Simulation summary

optB86b-vdW run on AgCo₂Ta (P4/mmm) (remark: doubtful: it includes the strain energy of another functional's geometry) finished: E_f = 0.06 eV atom⁻¹
AM05 run on osbornite (titanium mononitride), Cl-for-N substitution (Cl_N), substituted fraction x = 1/16 (remark: doubtful: the k-mesh, or the interpolation on it, may be too coarse) finished: DOS within ~0.4 eV of EF = 0.399 states/eV per atom
rev-vdW-DF2 run on C38-type manganese aluminum germanide(100) surface, 9.7 Å thick layer finished: calculated band-gap energy = 0.00 eV; vs measured: bulk MnAlGe (P4/nmm): band gap = 0 eV (metallic, no gap)
GGA-PBE run on CdZnTe2 (P3m1) finished: mean atomic volume = 32.5 Å³/atom
PET-OMAD-S+D3(BJ) (machine-learned potential) run on Mo₂SSe₄Te₃W₂ (Pm) finished: mean atomic volume = 20.0 Å³/atom
GGA-PBE run on PtSiV(110) surface (F4̄3m), 8.2 Å thick layer finished: average nearest-neighbor distance = 2.465 angstrom, vertical distance between the film's topmost and bottommost nuclei = 6.287 angstrom, minimum distance between any two atoms = 2.385 angstrom
GGA-PBEsol run on AlCl₆Ga, 2D form finished: ionization potential (IP) = 7.90 eV
GGA-PBEsol run on orthorhombic nickel germanide(010) surface (Pnma), 5.2 Å thick layer finished: work function φ = 4.58 eV
GGA-PBE run on antifluorite diiridium phosphide(111) surface, 9.7 Å thick layer finished: work function φ = 4.95 eV
GGA-PBE run on FeGeSc (P31m) finished: a = 6.482 angstrom, c = 3.961 angstrom
GGA-PBEsol run on AgCu₂Pt (Pmm2) finished: lowest zone-center optical phonon frequency (negative if imaginary) = 94.07 cm^-1
GGA-PBEsol run on GeO₄Si (Cmmm), N-for-O substitution (N_O) (next to 1 Ge and 2 Si), +1% equibiaxial strain parallel to (001), a {001} plane of the underlying tetragonal lattice, N doping level 12.5% finished: M_tot per cell = 1 μB
HSE06@PBE run on Bi₂Mg₂Sr(112̄0) surface (P3̄m1), 7.3 Å thick layer finished: calculated minimum vertical band gap = 0.980 eV
SevenNet-0+D3(BJ) (machine-learned potential) run on MoS₅Se₃W₃ (P3m1), As-for-Se substitution (As_Se) (site 1 of 3), substituted fraction x = 1/9 finished: substitution energy = 0.91 eV
GGA-PBE run on Al₂As₂GaP(100) surface (Imm2), 7.9 Å thick layer (remark: doubtful: it includes the strain energy of another functional's geometry) finished: surface energy γ = 0.70 J/m²
GGA-PBEsol run on AgC₂LiMgO₆ (P1) finished: mean atomic volume = 10.3 Å³/atom